BLYP gives trigonal LaAu$_{2}$ZnGa$_{2}$ [P$\bar{3}$m1, no. 164] a density of states within about 0.2 eV of the Fermi level of 0.479 states/eV per atom. PBEsol+SOC predicts that hexagonal caesium bromide [P6$_{3}$/mmc, no. 194] has a calculated smallest direct gap of 3.788 eV. When CsBr (Pm-3m) is measured, the band gap is 7.3 eV. r2SCAN gives the (0 0 1) surface of monoclinic Zr$_{3}$Ga$_{3}$Al [C2/m, no. 12] (12.6 Å thick film) a density of states within about 0.2 eV of the Fermi level of 0.510 states/eV per atom. r2SCAN+rVV10 gives Ni$_{Ta}$ in WC-type tantalum(III) nitride (1 of 18 replaced) a density of states within about 0.4 eV of the Fermi level of 0.129 states/eV per atom. HSE06 gives the (0 1 0) surface of orthorhombic Y$_{2}$IrNi [Amm2, no. 38] (5.8 Å thick film) a density of states within about 0.2 eV of the Fermi level of 0.612 states/eV per atom. r2SCAN gives a thin film exposing the (100) face of dinickel silicide (~8 Å thick, outermost Ni replaced by Pt) a density of states within about 0.2 eV of the Fermi level of 0.350 states/eV per atom. PBEsol gives the (11-20) surface of LaScP2 [R-3m] (11.9 Å film) a surface energy of 1.38 J/m2. r2SCAN predicts that the (110) surface of RhNi2Al3 [P4/mmm] (12.3 Å film) has a mean distance to the nearest neighbour of 2.465 Å, a distance between the film's outermost nuclei of 10.44 Å and a shortest distance between two atoms of 2.386 Å. PBEsol gives a neutral La vacancy in LiLa2CuO2S2 [P-4m2] (32-atom cell, from the pure elements) a defect formation energy of 10.30 eV. EAM (force field) predicts that tetragonal WPd$_{8}$ [I4/mmm, no. 139] has an elastic constant C44 of 60.81 GPa, a highest zone-centre vibration of the computed cell of 180.8 cm⁻¹, a Poisson's ratio (Hill average) of 0.391, a longitudinal speed of sound in a polycrystal of 4.173 km/s, a transverse speed of sound in a polycrystal of 1.763 km/s and an elastic Debye temperature of 239.6 K. HSE06 predicts that delafossite copper(I) gallium oxide [R$\bar{3}$m, no. 166] has an energy of formation of -1.43 eV/atom. HSE06 predicts that trigonal Mg$_{2}$ZrPt$_{3}$ [P$\bar{3}$m1, no. 164] has a density of states within about 0.4 eV of the Fermi level of 0.395 states/eV per atom. MACE-MPA-0 (machine-learned potential) predicts that neutral V$_{Ba}$ in monoclinic BaSrSiO$_{4}$ [P2$_{1}$/m, no. 11] (28-atom supercell, referenced to the pure elements) has a defect formation energy of 7.81 eV. HSE06 gives the (1 1 0) surface of tetragonal Ti$_{5}$RuFe$_{4}$ [P4/mmm, no. 123] (8.3 Å thick film) a work function of 4.64 eV. vdW-DF2 predicts that neutral C$_{i}$ in tetragonal HfTi$_{2}$Ge$_{2}$ [P4/mbm, no. 127] (30-site supercell) has a density of states within about 0.4 eV of the Fermi level of 0.665 states/eV per atom. BLYP gives Ta$_{W}$ in rhombohedral Ti$_{3}$W$_{3}$Al$_{2}$ [R32, no. 155] (1 of 12 replaced) a density of states within about 0.4 eV of the Fermi level of 1.098 states/eV per atom. PBEsol predicts that hexagonal Y$_{3}$FeAl$_{3}$Sn$_{2}$ [P$\bar{6}$2m, no. 189] has a bulk modulus of 83 GPa. LAK gives Na$_{Sb}$ in rhombohedral SnSb$_{2}$Te$_{4}$ [R$\bar{3}$m, no. 166] (1 of 8 replaced) (remark: doubtful: it includes the strain energy of another functional's geometry) a substitution energy of -1.22 eV. r2SCAN gives the (1 1 0) surface of tetragonal HgGeSb$_{2}$ [I$\bar{4}$2d, no. 122] (9.0 Å thick film) an ionization energy of 4.61 eV. PBEsol predicts that the (10-10) surface of RhNi2Te6 [P-31m] (17.5 Å film) has a work function of 4.87 eV. PBEsol predicts that Bi$_{Se}$ (site 3 of 3) in monoclinic barium triselenide [Pc, no. 7] (1 of 24 replaced) has a calculated widest gap near the Fermi level of 0.321 eV and a calculated gap between filled and empty levels of 0.000 eV. Experimentally, undoped BaSe3 (P-421m) has a band gap of 1.6 eV (powder, optical absorption edge). r2SCAN predicts that monoclinic ZnInF$_{5}$ [C2/c, no. 15] has a calculated widest gap near the Fermi level of 3.835 eV and a calculated gap between filled and empty levels of 3.835 eV. AM05 gives a neutral Y vacancy (site 1 of 2) in CaY2HfAs4 [P2/m] (32-atom cell, from the pure elements) (remark: doubtful: it includes the strain energy of another functional's geometry) a defect formation energy of 5.48 eV. HSE06 gives neutral S$_{i}$ in rhombohedral Ca$_{3}$Sc$_{3}$ZnS$_{8}$ [R$\bar{3}$m, no. 166] (60-atom supercell, referenced to the pure elements) (remark: doubtful: it includes the strain energy of another functional's geometry) a defect formation energy of 1.37 eV. HSE03 gives monoclinic CoCrS$_{2}$Br$_{2}$ [P2$_{1}$/m, no. 11] a calculated band gap of 1.23 eV. r2SCAN+D3(BJ) gives the (1 0 0) surface of triclinic Ca$_{2}$MoN$_{3}$ [P$\bar{1}$, no. 2] (9.8 Å thick film) a surface energy of 1.36 J/m2. r2SCAN predicts that the (1 0 1) surface of tetragonal V$_{8}$W [I4/mmm, no. 139] (5.7 Å thick film) has a surface energy of 2.95 J/m2. AM05 gives BaMgZn2Al2 [P-3m1] a density of states within about 0.4 eV of the Fermi level of 0.456 states/eV per atom. WC predicts that the (1 1 0) surface of tetragonal CrMn$_{2}$Si [P4/mmm, no. 123] (5.9 Å thick film) (remark: doubtful) has a density of states within about 0.2 eV of the Fermi level of 0.829 states/eV per atom, a spin polarisation near the Fermi level of -61.91 % and a largest spin moment on one atom of 1.887 μB. PBEsol gives Pt$_{Pd}$ in monoclinic SrPd$_{4}$Al$_{8}$ [C2/m, no. 12] (1 of 8 replaced) a substitution energy of -0.40 eV. r2SCAN gives the (0 1 0) surface of orthorhombic ordered Mg$_{0.5}$Cd$_{0.5}$S [Pmmn, no. 59] (7.9 Å thick film) an ionization energy of 5.53 eV. r2SCAN+D3(BJ) gives the (1 1 0) surface of tetragonal hafnium monosulfide [I4$_{1}$md, no. 109] (3.6 Å thick film) a calculated band gap of 0.00 eV.